Simulation summary

crystal  space group  case  theory  theoretical smallest direct gap [eV]  lab value
BaSn3O4  Cm  on the lattice of PbSn3O4  HSE06@PBE  1.560  -
ZrTeO4  Cmmm  -  GW (G0W0 from PBE)  2.441  -
α-cristobalite SiO2  -  +1% uniaxial strain along [110]  PBEsol  5.533  unstrained SiO2 (P42/mnm): optical gap 8.75 eV (single crystal, 290 K, optical absorption threshold)
Zn2Te3O8  C2/c  -  r2SCAN  3.692  -
AlBP2  R3m  -  HSE06@PBE  2.292  -
Ge5SiN8  Pm  -1% biaxial strain in the (100) plane  HSEsol  4.059  -
K2CdSiSe4  I-4  -  WC  1.920  -
AlBNP  P3m1  -  GW (G0W0 from PBE)  2.337  -
Hf2TiGeO8  Cm  -  GW (G0W0 from PBE)  5.154  -
SnPbBr4  P2/m  +1.8% shear strain between [010] and [001]  HSE06@PBE  2.882  -
RbNaHI  P4mm  +2% uniaxial strain along [001], other dimensions held  GW (G0W0 from LDA)  5.638  -
BiAlO3  I4/mcm  -  r2SCAN  2.181  -